Within r2SCAN+rVV10, ordered InAs0.25P0.75 in P-43m, cubic is found to have a mean atomic volume of 26.1 Å3/atom.
HoNbB4 (holmium niobium boride) in P6/mmm, hexagonal was studied in r2SCAN meta-GGA, where its E_form equals -0.83 eV/atom.
Within r2SCAN meta-GGA, LiYS2O8 in I-4, tetragonal is found to have a mean atomic volume of 10.6 Å3/atom.
Cd2MgTe2S in Imm2, orthorhombic was studied in HSE06 hybrid DFT, where its computed smallest direct gap equals 1.94 eV and its computed fundamental gap including spin–orbit effects equals 1.78 eV.
Si2BSb in I-42d, tetragonal was studied in HSE06 hybrid DFT, where its computed smallest direct gap equals 0.26 eV and its computed fundamental gap including spin–orbit effects equals 0.13 eV.
The Cr_{Ti} defect in layered perovskite Ti2La2O7 in P21, monoclinic was studied in the study of a defect (r2SCAN, against HSE06's band edges), where its defect formation energy at mid-gap under the most favorable growth conditions equals 0.26 eV.
Within r2SCAN meta-GGA, a (211)-oriented surface of Pr3Sn intermetallic in Pm-3m, cubic is found to have a work function φ of 2.97 eV.
Zn3Ta2O8 (zinc tantalum oxide) in C2/c, monoclinic was studied in DD-RSH-CAM with spin-orbit coupling, where its computed E_g equals 6.84 eV. In the lab, it shows a band gap of 4.5 eV (powder, UV-Vis diffuse reflectance).